Experiment gives MoLa2O6 (I41/acd) an optical gap of 3.65 eV (at an unstated temperature, by reflection spectroscopy, on a powder). GW (G₀W₀@PBEsol) predicts that MoLa$_{2}$O$_{6}$ (I4$_{1}$/acd) has a theoretical widest gap near the Fermi level of 4.633 eV and a theoretical gap between filled and empty levels of 4.633 eV.